First-principles data

orthorhombic tridymite (SiO2) (C2221), +4.5% uniaxial strain along [010], other dimensions held by HSE06@PBE => theoretical VBM–CBM gap 7.28 eV [expt.: unstrained SiO2 (phase not stated): band gap = 9.0 eV (300 K)]
SrPtSb (P-6m2, #187), +0.75% (0001) biaxial strain by DFT (PBEsol) => relative change in the (0001) interplanar spacing -1.090 %
lead iron tantalate (Pb2FeTaO6) (P4/mmm, #123), +2.4% equibiaxial strain in (001), other strain components zero by r2SCAN meta-GGA (remark: not the ground state) => N(E) within ~0.2 eV of EF 0.044 states/eV per atom, spin polarization near the Fermi level -28.87 %, highest spin moment of any atom 3.957 Bohr magnetons, ΔE vs. the undeformed cell 19.09 meV per atom, mean in-plane normal stress in the tension-positive convention 9.313 GPa [expt.: unstrained Pb2FeTaO6 (alloy, R3m): ordered moment = 3.08 μB (for Fe, 10 K, neutron powder diffraction)]
W3Mo5N8 (P-6m2, #187), [0001] axis strained uniaxially by +0.75% by PET-OMAD-S (machine-learned potential) => volume 9.9 Å³/atom
Co2NiSi6 (I4/mmm, #139), -2.4% (001) biaxial strain by DFT (PBE) => volume 12.7 Å³/atom
In2GaAlSb4 (R3m, #160) by DFT (PBE) => density ρ 5.075 g/cm3, average nearest-neighbour interatomic distance 2.741 Å, cell parameter a 4.549 Å, c-axis lattice parameter 44.55 Å, ⟨d⟩ from the Sb site to its 4 NNs 2.787 Å
NiCrO4 (Cmcm) by DFT (PBEsol) => highest spin moment of any atom 1.381 Bohr magnetons
SnSiS4 (I-4) by PET-OMAD-S (machine-learned potential) => bulk modulus B0 19 GPa
SrAgSeCl (P4/nmm) by DFT (PBEsol) => theoretical minimum direct energy gap 1.076 eV
cubic perovskite cesium calcium chloride (Pm-3m, #221), -1.5% (110) biaxial strain by PET-MAD-S 1.6+D3(BJ) (machine-learned potential) => minimum optical phonon frequency ω_min at the Γ point (imaginary modes negative) 52.83 1/cm
defect antifluorite Li6CoO4 by SCAN => theoretical VBM–CBM gap 2.00 eV
fluorite-type tin dioxide by DFT (PBEsol) => volume 10.9 Å³/atom [expt.: SnO2 (P42/mnm): volume = 11.92 Å³/atom (diffraction)]
TiRuAl2 (Fm-3m, #225), at 4.5 gigapascals by DFT (PBE) (remark: doubtful) => magnetic moment per atom 0.11 Bohr magnetons per atom
CaSn (Cmcm, #63), [001] axis strained uniaxially by +1% by DFT (PBE) => N(E) within ~0.2 eV of EF 0.507 states/eV per atom, ΔE vs. the undeformed cell 0.455 meV per atom, uniaxial tensile stress (negative in compression) 0.573 GPa
TiTaC (P3m1, #156) by PET-OMat-S (machine-learned potential) => Hill-averaged shear modulus GH 83.26 GPa, aggregate Young's modulus Y (VRH) 216.8 GPa, elastic constant C11 375.0 GPa, elastic constant C12 90.43 GPa, elastic constant C13 87.05 GPa, elastic constant C33 363.0 GPa
Ga3AlN4 (P3m1), at 10 GPa by GFN1-xTB (tight binding) => volume 11.8 Å³/atom
TiTaRu2 (P4/mmm, #123), [001] axis strained uniaxially by -0.5% by DFT (PBE) => N(E) within ~0.2 eV of EF 0.825 states/eV per atom, average Fermi velocity 2.926 10⁵ m/s, ΔE vs. the undeformed cell 0.088 meV per atom, uniaxial tensile stress (negative in compression) -0.577 GPa
SnWO5 (Pm) by DFT (PBEsol) => minimum distance from W to its nearest neighbors 1.799 Å, maximum first-shell bond length around tungsten 2.044 Å
HfPtSe4 (P-3m1, #164), -2.25% equibiaxial strain in (0001), other strain components zero by rev-vdW-DF2 => average nearest-neighbour interatomic distance 2.583 Å, minimum distance from Pt to its nearest neighbors 2.508 Å, maximum first-shell bond length around platinum 2.508 Å
Li4ZrS3O (Cmc21), -1.6% uniaxial strain along [100] by HSE06@PBE => theoretical minimum direct energy gap 3.896 eV
CoPt2NiSi4 (Pm, #6), lattice fixed to that of CoPt2NiGe4 by r²SCAN+rVV10 => theoretical VBM–CBM gap 0.00 eV
lithium tantalate (LiTaO3) (P4/mbm, #127) by PET-OMAD-S (machine-learned potential) => volume 11.3 Å³/atom [expt.: LiTaO3 (R3c): volume = 10.57 Å³/atom (293 K, diffraction)]
SrSc2HfO6 (R32, #155) by DFT (PBEsol) => directionally averaged hole effective mass (harmonic mean) 0.813 m0
Cd2ZnCl6 (C2/m), +1.6% biaxial strain in the (010) plane by GLLB-SC => theoretical minimum direct energy gap 6.160 eV